Within PET-MAD-S 1.6 (machine-learned potential), AlGaCaS4 (No. 125) (remark: without LO-TO splitting) is found to have a highest zone-center phonon of 496 cm-1.

Within PET-MAD-S 1.6 (machine-learned potential), InCsSe (No. 63) (remark: without LO-TO splitting) is found to have a highest zone-center phonon of 171 cm-1.

PbHgCu2S4 (No. 121) was studied in DFT-HSE06 (remark: without LO-TO splitting), where its highest zone-center phonon equals 317 cm-1.

Within PET-OMAD-S (machine-learned potential), CoSi2 (No. 140) (at 4.5 GPa) (remark: without LO-TO splitting) is found to have a highest zone-center phonon of 443 cm-1.

Within DFT-HSE06, AsTe (No. 139) (remark: without LO-TO splitting) is found to have a highest zone-center phonon of 241 cm-1.

Measurements on Si0.75Ge0.25 (diamond-type random alloy, Fd-3m) find a highest zone-centre phonon of 502 cm⁻¹ (film, 300 K, Raman scattering). Within DFT-r2SCAN, Si3Ge (C2/m) (remark: without LO-TO splitting) is found to have a highest zone-center phonon of 501 cm-1.

Sc4SrBaS4Se4 (No. 21) (at 4 GPa) was studied in PET-OMAD-S (machine-learned potential) (remark: without LO-TO splitting), where its highest zone-center phonon equals 401 cm-1.

Within HSE06+D3(BJ), TaZrS4 (No. 8) (remark: without LO-TO splitting) is found to have a highest zone-center phonon of 405 cm-1.

Ag4ZnCa (No. 216) was studied in DFT-PBEsol (remark: without LO-TO splitting), where its highest zone-center phonon equals 251 cm-1.

Experiment gives ZrGeO4 (I41/a) a highest zone-centre phonon of 802 cm⁻¹ (powder, Raman spectroscopy). Within GAM, ZrGeO4 (No. 65) (remark: without LO-TO splitting) is found to have a highest zone-center phonon of 740 cm-1.

Within DFT-r2SCAN, Cr3Ge (No. 221) (remark: without LO-TO splitting) is found to have a highest zone-center phonon of 298 cm-1.

Within PET-OMat-S (machine-learned potential), Ag2YCaGe2 (No. 164) (remark: without LO-TO splitting) is found to have a highest zone-center phonon of 193 cm-1.

Within SevenNet-l3i5 (machine-learned potential), Y2HfIn2 (Immm) (remark: doubtful: it relaxed to a cell whose proportions differ from the given one's by over 8%; without LO-TO splitting) is found to have a highest zone-center phonon of 169 cm-1.

In the lab, unstrained GaAs (F-43m) shows a highest zone-centre phonon of 269.1 cm⁻¹ (polycrystal, 295 K, micro-Raman). Within DFT (LDA), zinc-blende GaAs (No. 216) (+2.4% uniaxial strain along [111]) (remark: without LO-TO splitting) is found to have a highest zone-center phonon of 271 cm-1.

VSe2 (No. 61) was studied in DFT-r2SCAN (remark: without LO-TO splitting), where its highest zone-center phonon equals 242 cm-1.

InAl2GaP2Sb2 (Pm) was studied in DFT (LDA) (remark: without LO-TO splitting), where its highest zone-center phonon equals 438 cm-1.

Pd5Cd (P4/mmm) was studied in DFT-PBEsol (remark: without LO-TO splitting), where its highest zone-center phonon equals 217 cm-1.

TlYK2I6 (No. 146) was studied in DFT-r2SCAN (remark: without LO-TO splitting), where its highest zone-center phonon equals 151 cm-1.

Within HISS, ScPtPd2 (P4/mmm) (at 15 GPa) (remark: without LO-TO splitting) is found to have a highest zone-center phonon of 251 cm-1.

Within PET-OMat-S (machine-learned potential), AgInSiSe4 (I-4) (remark: without LO-TO splitting) is found to have a highest zone-center phonon of 391 cm-1.

Within MACE-MPA-0 (machine-learned potential), LaKGe2O6 (No. 44) (remark: without LO-TO splitting) is found to have a highest zone-center phonon of 698 cm-1.

Within PET-OMAD-S (machine-learned potential), PtRh (Pmmn) (remark: without LO-TO splitting) is found to have a highest zone-center phonon of 219 cm-1.

Within r2SCAN+D3(BJ), LiS8 (P-1) (remark: without LO-TO splitting) is found to have a highest zone-center phonon of 713 cm-1.

Within DFT-PBEsol, NbZrTa2N4 (Pmm2) (remark: without LO-TO splitting) is found to have a highest zone-center phonon of 664 cm-1.